Computed values

Q: What does vdW-DF-C09 give for cubic MnCoAlSi (space group F-43m) (+1.5% uniaxial strain along [111], other dimensions held) (remark: doubtful)?
A: The N(E) within ~0.2 eV of E_F is 0.758 states/eV per atom.

In experiments on unstrained ScTe (P63/mmc), a = 4.097, c = 13.602 Å (293 K, diffraction). In experiments on unstrained ScTe (hexagonal, P63/mmc), the density is 5.65 g/cm³ (298 K).
Q: What does r²SCAN give for hexagonal ScTe (space group P6₃/mmc) (+2% uniaxial strain along [0001])?
A: The unit-cell parameter a is 4.105 angstrom, the lattice constant c is 14.04 angstrom, the ρ is 5.594 g/cc, the mean NN distance is 2.930 angstrom, the distance from tellurium to the closest atom in its first coordination shell is 2.911 angstrom and the maximum first-shell Te–neighbour separation r_max is 2.988 angstrom.

Task: estimate the r2SCAN+rVV10 result for triclinic Ga₂Ge₄O₁₁ (space group P-1) (remark: doubtful).
Answer: hole effective mass m_h* harmonically averaged over directions 4.081 mₑ

Task: estimate the SevenNet-l3i5 (machine-learned potential) result for Pb2ZrTiO6 (space group P4/mmm) (at 6 GPa).
Answer: mean atomic volume 13 A^3/atom

Q: What does PBEsol give for monoclinic Ge₉Si₂C₅ (space group Pm)?
A: The theoretical E_g is 0.0 eV.

Q: What does PBEsol give for rhombohedral Li₂GeMoO₆ (space group R-3) (at 8 GPa)?
A: The mean atomic volume is 9 A^3/atom.

Q: What does PBE give for orthorhombic Rb₂KCoPb₄ (space group Pmmn)?
A: The net magnetization is 0.2 μB/atom.

Q: What does GLLB-SC give for orthorhombic HfZrGe₂O₈ (space group Pmm2) (at 8 GPa)?
A: The theoretical direct band gap is 3.027 eV.

Q: What does SCAN give for hexagonal MnTe (space group P6₃/mmc) (at 0.5 GPa)?
A: The net magnetization is 0.0 μB/atom.

Q: What does WC give for orthorhombic Ni₅Ga₃ (space group Cmmm) (+3% uniaxial strain along [100])?
A: The N(E) within ~0.2 eV of E_F is 0.457 states/eV per atom, the strain-induced change in total energy is 2.637 meV atom⁻¹ and the σ (uniaxial, tension positive) is 3.201 GPa.

Task: estimate the PBE result for monoclinic Mg₅ZnO₆ (space group C2/m) (+2% biaxial strain in the (001) plane).
Answer: mean atomic volume 10 A^3/atom

As measured, GeTe (Fm-3m) has a volume of 26.81 Å³/atom (diffraction).
Q: What does LDA give for cubic GeTe (space group Fm-3m)?
A: The mean atomic volume is 25 A^3/atom.

Task: estimate the PBE result for hexagonal NaLiBa₂As₂ (space group P-62m) (+3% biaxial strain in the (10-10) plane).
Answer: hole effective mass m_h* harmonically averaged over directions 0.268 mₑ, strain-induced change in total energy 8.854 meV atom⁻¹ and average in-plane normal stress (+ tensile, − compressive) 1.585 GPa

Task: estimate the PET-OMat-S+D3(BJ) (machine-learned potential) result for hexagonal Gd2O3 (space group P-3m1).
Answer: stiffness matrix element C44 73.83 GPa

Q: What does PBEsol give for tetragonal LaYAu₂Bi₄ (space group P4mm) (+2% uniaxial strain along [100])?
A: The theoretical E_g is 0.0 eV.

Q: What does PBE give for orthorhombic MnB₄ (space group Immm) (spins alternating (110) planes)?
A: The N(E) within ~0.4 eV of E_F is 0.304 states/eV per atom and the max. atomic spin moment m_s is 0.000 μ_B.

Q: What does r²SCAN give for monoclinic Nb₃AsP₂ (space group C2) (+1.6% biaxial strain in the (100) plane)?
A: The lattice strain perpendicular to the (100) planes is -0.989 %.

As measured, ZnF2 (P42/mnm) at ambient pressure has a band gap of 7.0 eV.
Q: What does GW (G0W0 from PBEsol) give for ZnF2 (space group Fm-3m) (at 2.5 GPa)?
A: The theoretical E_g is 6.5 eV.

Q: What does LDA give for YSc2In2N5 (space group Cm)?
A: The theoretical E_g is 1.1 eV.

Q: What does PBE+D3(BJ) give for monoclinic Cs₂Cd₂Sb₂SeS₅ (space group Cm)?
A: The hole effective mass m_h* harmonically averaged over directions is 0.624 mₑ.

Q: What does PBE give for LiCuInS3 (space group Imm2)?
A: The mean atomic volume is 19 A^3/atom.

In experiments on unstrained SrRuO3 (Pnma), the volume is 12.08 Å³/atom (diffraction).
Q: What does PBEsol give for orthorhombic SrRuO₃ (space group Pnma) (-1.2% biaxial strain in the (100) plane)?
A: The mean atomic volume is 12 A^3/atom.

In the lab, FePd (P4/mmm) at ambient pressure shows an ordered moment of 3.01 μB (for Fe, extrapolated from room temperature to 0 K, by neutron diffraction).
Task: estimate the WC result for L10 FePd (at 10 GPa).
Answer: N(E) within ~0.2 eV of E_F 0.585 states/eV per atom, Fermi velocity averaged over the Fermi surface 4.996 10⁵ m/s, spin polarization P close to the Fermi level -57.23 % and max. atomic spin moment m_s 2.905 μ_B

In the lab, Sb (R-3m) shows a highest zone-centre phonon of 150 cm⁻¹ (at room temperature, by Raman spectroscopy, on crystalline antimony of 99.999% purity).
Q: What does PBE give for rhombohedral Sb (space group R-3m) (+3.6% biaxial strain in the (0001) plane) (remark: without LO-TO splitting)?
A: The ω_max(Γ) is 130 1/cm.